DFT results

compound	space group	system	expt.	functional	remark	result
wurtzite LiCl	-	-	LiCl (Fm-3m): shear modulus 19.3 GPa; LiCl (NaCl structure, Fm-3m): Young's modulus 47.97 GPa (polycrystal, 298 K, Voigt-Reuss-Hill average of single-crystal constants, from single-crystal elastic constants)	PBE+D3(BJ)	-	arithmetic mean of the Voigt and Reuss shear moduli 7.87 GPa; modulus of elasticity (Hill average) 21.53 GPa; elastic stiffness constant C11 37.28 GPa; elastic stiffness constant C12 23.08 GPa; elastic stiffness constant C13 21.19 GPa
RuAl	P2₁3, #198	constrained to the RuSi lattice	unstrained RuAl (Pm-3m): shear modulus 106 GPa (polycrystal, experimental column of Table 8), Young's modulus 271 GPa (polycrystal, experimental column of Table 8), Poisson's ratio 0.28 (polycrystal, experimental column of Table 8)	PET-MAD-S 1.6 (machine-learned potential)	-	arithmetic mean of the Voigt and Reuss shear moduli 99.06 GPa; modulus of elasticity (Hill average) 258.6 GPa; elastic stiffness constant C11 356.8 GPa; elastic stiffness constant C12 153.9 GPa; elastic stiffness constant C44 97.50 GPa; ν_VRH 0.305
Hf₄PtZn	C2/m, #12	-	-	SevenNet-l3i5 (machine-learned potential)	-	arithmetic mean of the Voigt and Reuss shear moduli 29.07 GPa; modulus of elasticity (Hill average) 81.26 GPa; ν_VRH 0.398; longitudinal acoustic velocity (polycrystalline average) 3.549 km s⁻¹; transverse wave speed cT in a polycrystalline solid 1.462 km s⁻¹; Debye temperature from elastic constants 182.0 K
GeZrO₃	Pnma, #62	-	-	MACE-MPA-0 (machine-learned potential)	-	arithmetic mean of the Voigt and Reuss shear moduli 47.50 GPa; modulus of elasticity (Hill average) 127.2 GPa; ν_VRH 0.339; longitudinal acoustic velocity (polycrystalline average) 5.989 km s⁻¹; transverse wave speed cT in a polycrystalline solid 2.956 km s⁻¹; Debye temperature from elastic constants 420.8 K
half-Heusler LuNiSb	F-43m	-	-	DFT (PBE)	-	arithmetic mean of the Voigt and Reuss shear moduli 60.26 GPa; modulus of elasticity (Hill average) 149.3 GPa; elastic stiffness constant C11 185.5 GPa; elastic stiffness constant C12 50.46 GPa; elastic stiffness constant C44 55.85 GPa
ordered Hg₀.₅Zn₀.₅S₀.₇₅Se₀.₂₅	P3m1, #156	-	-	DFT (PBEsol)	-	arithmetic mean of the Voigt and Reuss shear moduli 20.91 GPa; modulus of elasticity (Hill average) 56.43 GPa; elastic stiffness constant C11 84.70 GPa; elastic stiffness constant C12 47.88 GPa; elastic stiffness constant C13 45.13 GPa; elastic stiffness constant C33 122.8 GPa
B20 CoGe	P2₁3, #198	-	-	PET-OMAD-S (machine-learned potential)	-	arithmetic mean of the Voigt and Reuss shear moduli 82.63 GPa; modulus of elasticity (Hill average) 213.9 GPa; elastic stiffness constant C11 266.1 GPa; elastic stiffness constant C12 127.4 GPa; elastic stiffness constant C44 92.85 GPa; ν_VRH 0.295
zinc-blende GaBi	F-43m	-	-	PET-MAD-S 1.6 (machine-learned potential)	-	arithmetic mean of the Voigt and Reuss shear moduli 23.97 GPa; modulus of elasticity (Hill average) 60.63 GPa; elastic stiffness constant C11 64.15 GPa; elastic stiffness constant C12 32.35 GPa; elastic stiffness constant C44 31.56 GPa; ν_VRH 0.265
YSc₂InN₄	P2/m, #10	-	-	DFT (r2SCAN)	-	arithmetic mean of the Voigt and Reuss shear moduli 128.5 GPa; modulus of elasticity (Hill average) 315.1 GPa; ν_VRH 0.226; longitudinal acoustic velocity (polycrystalline average) 7.928 km s⁻¹; transverse wave speed cT in a polycrystalline solid 4.719 km s⁻¹
In5P3As2	I-4m2	-	-	PET-OMAD-S+D3(BJ) (machine-learned potential)	-	arithmetic mean of the Voigt and Reuss shear moduli 28.25 GPa; modulus of elasticity (Hill average) 74.03 GPa; elastic stiffness constant C11 110.3 GPa; elastic stiffness constant C12 32.25 GPa; elastic stiffness constant C13 53.14 GPa; elastic stiffness constant C33 87.74 GPa
CaAl2Si2-type BaCd₂As₂	P3̄m1, #164	-	-	DFT (r2SCAN)	-	arithmetic mean of the Voigt and Reuss shear moduli 29.80 GPa; modulus of elasticity (Hill average) 74.65 GPa; elastic stiffness constant C11 96.84 GPa; elastic stiffness constant C12 29.09 GPa; elastic stiffness constant C13 28.49 GPa
Ge5As3	P4/mmm	P4/mmm order with 58% unlike pairs	-	PET-OMAD-S (machine-learned potential)	-	arithmetic mean of the Voigt and Reuss shear moduli 30.02 GPa; modulus of elasticity (Hill average) 79.84 GPa; E − E(Pm3̄m ordering) 12.20 meV atom⁻¹
ordered W₀.₅Mo₀.₅STe	P6̄m2, #187	-	-	PBE+D3(BJ)	doubtful	arithmetic mean of the Voigt and Reuss shear moduli 44.87 GPa; modulus of elasticity (Hill average) 106.6 GPa; elastic stiffness constant C11 191.8 GPa; elastic stiffness constant C12 40.77 GPa; elastic stiffness constant C13 12.91 GPa; elastic stiffness constant C33 67.92 GPa
RuIr₃Si₈	C2/m, #12	-	-	PET-OMat-S (machine-learned potential)	-	arithmetic mean of the Voigt and Reuss shear moduli 46.06 GPa; modulus of elasticity (Hill average) 127.4 GPa
ordered In₀.₅Al₀.₅YN₂	P4̄m2, #115	-	-	DFT (r2SCAN)	-	arithmetic mean of the Voigt and Reuss shear moduli 45.45 GPa; modulus of elasticity (Hill average) 121.8 GPa; elastic stiffness constant C11 223.0 GPa; elastic stiffness constant C12 139.3 GPa; elastic stiffness constant C13 109.1 GPa
Fe₅Pd₄Pt	P4/mmm, #123	-	-	PET-OMat-S (machine-learned potential)	-	arithmetic mean of the Voigt and Reuss shear moduli 77.61 GPa; modulus of elasticity (Hill average) 198.3 GPa; elastic stiffness constant C11 277.9 GPa; elastic stiffness constant C12 34.93 GPa; elastic stiffness constant C13 119.0 GPa; elastic stiffness constant C33 243.2 GPa